| crystal | case | functional | volume [Å³/atom] | measured |
|---|---|---|---|---|
| FeB-type YNi | +1.6% biaxial strain in the (001) plane | DFT (PBEsol) | 19.6 | unstrained YNi (Pnma): volume = 20.34 Å³/atom (diffraction) |